Simulation summary

Q: What does DFT-PBEsol give for CsGeI<sub>2</sub>Br (space group Pmmm, orthorhombic) (uniaxial strain ε = -2% along [100])?
A: The theoretical band gap E<sub>g</sub> is 1.33 eV.

Q: What does PBE+D3(BJ) give for AlBAs2 (space group P-6m2)?
A: The ρ is 4.385 g cm⁻³, the average nearest-neighbor distance is 2.182 Å, the unit cell dimension a is 3.442 Å and the mean As-site bond distance (CN = 3) is 2.241 Å.

Task: estimate the DFT-PBE result for Rb<sub>4</sub>FeSbCl<sub>12</sub> (space group P4/mmm, tetragonal) (-2% (001) biaxial strain).
Answer: strain along the (001) plane normal 2.249 %

Q: What does DFT-PBEsol give for Pb<sub>3</sub>HgSnS<sub>5</sub> (space group I4mm, tetragonal) (at 2 gigapascals)?
A: The volume is 23.6 Å³ per atom.

Task: estimate the LDA (VWN) result for SrCd3F8 (space group Pm-3m) (at 2 GPa).
Answer: theoretical lowest direct band-gap energy E<sub>dir</sub> 3.409 eV

Q: What does SevenNet-l3i5 (machine-learned potential) give for TiSiC<sub>2</sub> (space group P3m1, trigonal)?
A: The volume is 11.7 Å³ per atom.

Task: estimate the RPBE result for In<sub>3</sub>AlN<sub>4</sub> (space group Cm, monoclinic) (-0.75% (001) biaxial strain).
Answer: volume 14.9 Å³ per atom

Task: estimate the PET-OMAD-S (machine-learned potential) result for Pb<sub>3</sub>S<sub>2</sub>Se (space group Cmmm, orthorhombic).
Answer: Debye temperature from elastic constants 194.2 K

Task: estimate the DFT (LDA) result for CdHg<sub>2</sub>Zn<sub>5</sub>Se<sub>8</sub> (space group Pm, monoclinic) (remark: doubtful: the gap is so narrow that the bands may be inverted).
Answer: electron band mass 0.04 m₀

Task: estimate the PET-OMat-S (machine-learned potential) result for B1-molybdenum mononitride.
Answer: volume 10.2 Å³ per atom
When MoN (P63mc) is measured, the volume is 10.01 Å³/atom (diffraction).

Task: estimate the revPBE result for Hf<sub>2</sub>ZrCN<sub>2</sub> (space group I4/mmm, tetragonal) ((001)-plane biaxial strain: -2.4%, cell clamped out of plane).
Answer: DOS near E<sub>F</sub> (about ±0.2 eV) 0.230 states/eV per atom

Q: What does DFT-PBEsol give for collapsed tetragonal CaFe2As2 (space group I4/mmm) (-1.6% biaxial strain in the (110) plane)?
A: The volume is 15.4 Å³ per atom.

Task: estimate the revPBE result for ZrSiGe<sub>2</sub> (space group P-4m2, tetragonal).
Answer: formation energy 0.32 eV/atom

Q: What does DFT-PBEsol give for MgCdZn2O4 (space group Amm2)?
A: The volume is 13.5 Å³ per atom.

Q: What does DFT (LDA) give for Ge<sub>2</sub>SbGaTe<sub>5</sub> (space group P3m1, trigonal)?
A: The formation energy is -0.11 eV/atom.

Task: estimate the DFT (LDA) result for KBaTi<sub>2</sub>O<sub>6</sub> (space group P4/mmm, tetragonal).
Answer: volume 12.0 Å³ per atom

Task: estimate the DFT-PBE result for lead(II) oxide (space group Pmn2<sub>1</sub>, orthorhombic) (remark: doubtful).
Answer: electron band mass 0.27 m₀

Q: What does DFT-PBE give for Ni2Ge (space group P63/mmc)?
A: The volume is 11.9 Å³ per atom.

Q: What does DFT-PBE give for VMnP (space group P4/nmm) (+3% biaxial strain in the (110) plane) (remark: doubtful)?
A: The net spin moment is 0.36 μB/atom.

Q: What does SevenNet-l3i5 (machine-learned potential) give for AuAg3In (space group R3m) (-1.5% biaxial strain in the (0001) plane)?
A: The energy difference ΔE with respect to the unstrained lattice is 2.296 meV/atom and the average in-plane stress (tensile positive) is -1.301 GPa.

Task: estimate the MACE-MPA-0 (machine-learned potential) result for a sheet of HfSSe (+0.8% biaxial strain in its plane) (remark: without LO-TO splitting).
Answer: ω<sub>max</sub>(Γ) 286 cm^-1

Q: What does DFT-PBE give for tungsten trioxide (space group Cmcm, orthorhombic) (+2.4% (010) biaxial strain)?
A: The longest center-to-vertex distance in the O coordination polyhedron is 1.947 Å and the strain along the (010) plane normal is -2.150 %.

Task: estimate the DFT (LDA) result for Bi<sub>3</sub>Sb<sub>3</sub>Se<sub>4</sub>S<sub>2</sub> (space group P3m1, trigonal) (at 3 gigapascals).
Answer: DOS near E<sub>F</sub> (about ±0.4 eV) 0.159 states/eV per atom

Task: estimate the DFT-PBEsol result for low cristobalite (silica).
Answer: theoretical band gap E<sub>g</sub> 5.57 eV
Experimentally, SiO2 (phase not stated) has a band gap of 9.0 eV (300 K).